{"formula": "LaCrS₃", "sg": "Pnma", "case": "(010) face, 5.7 Å thick film", "xc": "DFT (r2SCAN)", "largest atomic spin magnetic moment [μ_B]": 2.831}
{"formula": "AgBS₂", "sg": "P2₁", "case": "(100) face, 13.0 Å thick film", "xc": "DFT (PBEsol)", "average nearest-neighbour interatomic distance [Å]": 1.971, "slab thickness between the outermost nuclei [Å]": 11.52, "closest atom–atom distance [Å]": 1.773}
{"formula": "hcp cobalt metal", "sg": "P6₃/mmc", "xc": "r2SCAN-L", "N(E) within ~0.4 eV of EF [states/eV per atom]": 0.870, "spin polarization near the Fermi level [%]": -65.98, "largest atomic spin magnetic moment [μ_B]": 1.657, "experiment": "ordered moment = 1.71 μB (powder, for Co)"}
{"formula": "SnGe₅Si₈", "sg": "Imm2", "case": "carbon dopant on a germanium site (C_Ge) (site 3 of 5), 1/10 substitution", "xc": "DFT (PBEsol)", "calculated highest occupied to lowest unoccupied eigenvalue gap [eV]": 0.108}